Q: What does PET-OMATPES (a learned potential that was trained on r²SCAN), at its own relaxed structure and not DFT's give for hauerite (MnS2) (Pa-3)?
A: The volume is 19 Å³/atom.
Experiment gives it a volume of 18.76 Å³/atom (diffraction).

Q: What does revTPSS give for KBOC (K3B6O10Cl) (R3m)?
A: The volume is 13 Å³/atom.
Experimentally, it has a volume of 12.99 Å³/atom (296 K, diffraction).

Task: estimate the r²SCAN+D3 result for Mn2ZnAs2 (P-3m1) (remark: D3 may have made this false).
Answer: volume 19 Å³/atom
As measured, Mn2ZnAs2 (P-3m1) has a volume of 19.13 Å³/atom (diffraction).

Task: estimate the r²SCAN+D3 result for hexagonal chromium(I) hydride (remark: in its own antiferromagnetic order).
Answer: net moment 0.0 μB/atom

Task: estimate the LAK result for monoclinic digallium trisulfide.
Answer: lattice constant a 11.391 Å, lattice constant b 6.516 Å, lattice constant c 7.153 Å and cell angle β 121.25 degrees
Experiment gives it a = 11.121, b = 6.409, c = 7.012 Å (powder, synchrotron X-ray diffraction, on the paper's own axes).

Q: What does PET-OMATPES (a learned potential that was trained on r²SCAN), at its own relaxed structure and not DFT's give for calcite-type zinc(II) carbonate?
A: The energy of formation is -1.5 eV/atom.
When it is measured, the formation enthalpy is -194.2 kcal/mol (precipitated).

Q: What does DFT (LDA) give for Ta4AlC3 MAX phase?
A: The lattice constant a is 3.058 Å and the lattice constant c is 24.315 Å.
In the lab, Ta4AlC3 (P63/mmc) shows a = 3.11, c = 24.1 Å (α, 413 MAX phase).

Task: estimate the r²SCANh result for Mn3Al2Si3O12 (Ia-3d).
Answer: bulk modulus 183 GPa
When it is measured, the bulk modulus is 178.8 GPa (Brillouin scattering).

Task: estimate the DFT-HSE06 result for cubic CaZrO3 (Pm-3m).
Answer: computed least direct gap 5.33 eV

Task: estimate the DFT-PBEsol result for Dy3Ga5O12 (Ia-3d) (remark: 4f levels left out).
Answer: computed least direct gap 3.45 eV

Task: estimate the RPBE result for RbPb2Br5 (I4/mcm).
Answer: energy of formation -1.1 eV/atom

Q: What does DFT-HSE06 give for stannite copper cobalt tin sulphide?
A: The energy of formation is -0.6 eV/atom.

Q: What does DFT-HSE06 give for auric chloride (AuCl3) (P21/c)?
A: The energy of formation is -0.3 eV/atom.
Experiment gives AuCl3 (P21/c) a formation enthalpy of -118.4 kJ/mol (298 K).

Task: estimate the PBE+D3 result for LaNiO2 (P4/mmm).
Answer: lattice constant a 3.934 Å and lattice constant c 3.350 Å
When it is measured, a = 3.958, c = 3.363 Å (infinite-layer tetragonal, 300 K, powder XRD).

Task: estimate the PBE+D3 result for andradite garnet Ca3Fe2Si3O12.
Answer: energy of formation -2.6 eV/atom
In the lab, it shows a formation enthalpy of -5761.6 kJ/mol, or -2.9857 eV/atom (andradite, 298 K).

Task: estimate the optB86b-vdW result for pentasilver orthoperiodate (Ag5IO6) (R-3c).
Answer: energy of formation -0.3 eV/atom